DFT results

DFT (r2SCAN) gives PtNi3 [I4/mmm, tetragonal] an E_f of -0.09 eV/atom.
SevenNet-0 (machine-learned potential) gives ZrSrAs2 [P63/mmc, hexagonal] an E_f of -1.14 eV/atom.
DFT (r2SCAN) predicts that VCa2O3 [P-3m1, trigonal] (remark: not the ground state) has an E_f of -2.85 eV/atom.
hybrid DFT (HSE06) gives HgAuAgLi2Hf [Pm, monoclinic] (superlattice period 1 + 1) an E_f of -0.17 eV/atom.
DFT (LDA) gives B2 FeCo (remark: doubtful: it includes the strain energy of another functional's geometry) an E_f of 0.03 eV/atom.
OFR2 predicts that Cu4PtNiLa2 [Pm, monoclinic] (superlattice period 1 + 1) (remark: doubtful: it includes the strain energy of another functional's geometry) has an E_f of -0.36 eV/atom.
DFT (PBEsol) predicts that RbO [Cmce, orthorhombic] has an E_f of -1.09 eV/atom. In the lab, Rb2O2 (Immm) shows a formation enthalpy of -472 kJ/mol, or -1.223 eV/atom (298 K).
DFT (PBEsol) predicts that ordered Hg0.5Zn0.25Cd0.25S [Cm, monoclinic] (superlattice period 1 + 1) has an E_f of -0.43 eV/atom.
SevenNet-0 (machine-learned potential) gives MgTiO3 [Cmcm] an E_f of -2.88 eV/atom. In the lab, MgTiO3 (R-3) shows a formation enthalpy of -1570 kJ/mol, or -3.26 eV/atom (298 K, Kubaschewski's thermochemical tables).
r²SCAN+D3(BJ)-ATM predicts that SnInAu2 [P-6m2, hexagonal] (superlattice period 3 + 3) has an E_f of -0.21 eV/atom.
DFT (LDA) predicts that Al4PtNi [P4/mmm, tetragonal] (superlattice period 1 + 1) has an E_f of -0.68 eV/atom.
DFT (PBEsol) gives Ru2VSi [Fm-3m, cubic] (remark: not the ground state) an E_f of -0.59 eV/atom.
PET-OMat-S (machine-learned potential) gives Nb2NiPt [Pmm2] (1 + 1 superlattice) an E_f of -0.37 eV/atom.
DFT (r2SCAN) gives Pt2YGe [P63/mmc, hexagonal] an E_f of -1.05 eV/atom.
r²SCAN+rVV10 predicts that Ni2B [I4/mcm] has an E_f of -0.30 eV/atom. In experiments on it, the formation enthalpy is -63.8 kJ/mol (tetragonal, 298 K).
PET-MAD-S 1.6 (machine-learned potential) gives InAu3Cu3Ag [P-6m2, hexagonal] (superlattice period 1 + 1) an E_f of 0.03 eV/atom.